{"formula": "Mn₄CrO₈", "sg": "C2/m, monoclinic", "xc": "r2SCAN meta-GGA", "maximum local spin moment [μ_B]": 4.510}
{"formula": "wurtzite CdTe", "sg": "P63mc", "xc": "LAK", "incompressibility [GPa]": 37, "experiment": "CdTe (zincblende, F-43m): bulk modulus 42.4 GPa"}
{"formula": "ordered In₀.₅Ga₀.₅As₀.₇₅P₀.₂₅", "sg": "P3m1, trigonal", "case": "+1% biaxial strain in the (10-10) plane", "xc": "PET-OMAD-S (machine-learned potential)", "volume [A^3/atom]": 25.1}
{"formula": "Mg₃Ti₂O₇", "sg": "Cmc2₁, orthorhombic", "case": "-1.2% biaxial strain in the (001) plane", "xc": "rigid-ion Morse (force field)", "volume [A^3/atom]": 10.1}
{"formula": "FePd₃", "sg": "Pm3̄m, cubic", "case": "on the lattice of FeCo3", "xc": "DFT (PBE)", "net magnetic moment μ [Bohr magnetons per atom]": 0.96, "experiment": "unstrained FePd3 (Cu3Au type, Pm-3m): saturation moment per atom 1 μB (approximate value)"}
{"formula": "ordered TiW₀.₅Mo₀.₅Te₄", "sg": "P6̄m2, hexagonal", "xc": "rev-vdW-DF2", "near-Fermi-level density of states (DOS, window half-width ≈ 0.4 eV) [states/eV per atom]": 0.422}
{"formula": "MoSeTe", "case": "free-standing 2D crystal, +2.4% uniaxial strain in its plane, at right angles to a shortest lattice vector", "xc": "DFT-LDA", "calculated minimum direct band gap [eV]": 1.070}
{"formula": "w-BN", "xc": "DFT (PBE)", "volume [A^3/atom]": 6.0, "experiment": "BN (F-43m): volume 5.91 Å³/atom (diffraction)"}
{"formula": "HfCl₄", "sg": "P2/c, monoclinic", "case": "-2% uniaxial strain along [001]", "xc": "PET-MAD-S 1.6+D3(BJ) (machine-learned potential)", "volume [A^3/atom]": 27.0, "experiment": "unstrained HfCl4 (P2/c): volume 27.35 Å³/atom (diffraction)"}
{"formula": "ZrN", "sg": "P6₃/mmc, hexagonal", "case": "+3% biaxial strain in the (0001) plane, other dimensions held", "xc": "PET-OMAD-S (machine-learned potential)", "remark": "without LO-TO splitting", "top zone-centre optical mode [cm⁻¹]": 606}
{"formula": "AgTaNbMo₃", "sg": "Cmm2, orthorhombic", "xc": "DFT-LDA", "density [g/cm3]": 11.64, "mean NN distance [angstrom]": 2.707, "a [angstrom]": 3.189, "length of lattice vector b [angstrom]": 4.375, "length of lattice vector c [angstrom]": 13.69, "average Ag-site bond length (14 nearest neighbors) [angstrom]": 2.941}
{"formula": "Zn2Ge3Sn3O8", "sg": "P4mm", "xc": "rev-vdW-DF2", "formation enthalpy [eV per atom]": -1.25}
{"formula": "ordered LiAgSnSb₁.₅As₀.₅", "sg": "Fmm2, orthorhombic", "case": "-2.4% biaxial strain in the (100) plane", "xc": "DFT (PBE)", "remark": "doubtful", "near-Fermi-level density of states (DOS, window half-width ≈ 0.2 eV) [states/eV per atom]": 0.160}
{"formula": "Sc4InN5", "sg": "I4/m", "case": "-2.4% biaxial strain in the (100) plane", "xc": "HSE03", "calculated minimum direct band gap [eV]": 2.429}
{"formula": "Gd3Cu8In", "sg": "P63/mmc", "xc": "PBE+U", "formation enthalpy [eV per atom]": -0.17}
{"formula": "ordered Ge₁.₅Si₁.₅N₄", "sg": "Cc, monoclinic", "case": "+2% biaxial strain in the (100) plane", "xc": "r²SCAN+D3(BJ)-ATM", "remark": "doubtful", "hole effective mass mh* harmonically averaged over directions [m_e]": 1.604}
{"formula": "MgZnO2", "sg": "R-3m", "case": "-1.5% uniaxial strain along [0001]", "xc": "PBE+U+D3(BJ)-ATM", "calculated energy band gap [eV]": 2.88, "experiment": "Mg0.5Zn0.5O (alloy): band gap 4.5 eV (film, metastable solid solution)"}
{"formula": "Ba₃HfTi₂O₉", "sg": "P4/mmm, tetragonal", "case": "at 3 GPa", "xc": "DFT (PBEsol)", "remark": "doubtful", "hole effective mass mh* harmonically averaged over directions [m_e]": 1.127}
{"formula": "B2 AuCd", "sg": "Pm3̄m, cubic", "xc": "r2SCAN meta-GGA", "near-Fermi-level density of states (DOS, window half-width ≈ 0.2 eV) [states/eV per atom]": 0.235, "Fermi velocity averaged over the Fermi surface [10⁵ m/s]": 15.83, "elastic constant C11 [GPa]": 105.2, "elastic constant C12 [GPa]": 105.0, "elastic constant C44 [GPa]": 42.94, "experiment": "C11 90.3 GPa (bcc, ordered, single crystal), C12 82.9 GPa (bcc, ordered, single crystal), C44 43.9 GPa (bcc, ordered, single crystal)"}
{"formula": "ordered ZnS₀.₂Se₀.₄Te₀.₄", "sg": "Imm2, orthorhombic", "xc": "r2SCAN meta-GGA", "average electron effective mass [m_e]": 0.13}
{"formula": "CoAg₂Cu", "sg": "P6̄m2, hexagonal", "case": "+0.5% biaxial strain in the (0001) plane", "xc": "DFT (PBE)", "a [angstrom]": 2.772, "length of lattice vector c [angstrom]": 8.958, "density [g/cm3]": 9.420, "mean NN distance [angstrom]": 2.752, "shortest Co–X distance (X in the first shell) [angstrom]": 2.754, "distance from cobalt to the furthest atom in its first coordination sphere [angstrom]": 2.772}
{"formula": "AlB2-type NbB2", "sg": "P6/mmm", "case": "+2.4% biaxial strain in the (0001) plane", "xc": "r2SCAN meta-GGA", "lowest q = 0 optical phonon frequency ν_opt (minus sign if imaginary) [cm⁻¹]": 404.4}
{"formula": "Al₂NAs", "sg": "P3m1, trigonal", "case": "at 2 GPa", "xc": "rev-vdW-DF2", "density [g/cm3]": 4.090, "mean NN distance [angstrom]": 2.204, "Al-site bond distance averaged over the first neighbor shell [angstrom]": 2.207}
{"formula": "orthorhombic tridymite (SiO₂)", "sg": "C222₁, orthorhombic", "case": "+1% uniaxial strain along [010]", "xc": "PBE+D3", "remark": "doubtful", "hole effective mass mh* harmonically averaged over directions [m_e]": 2.668}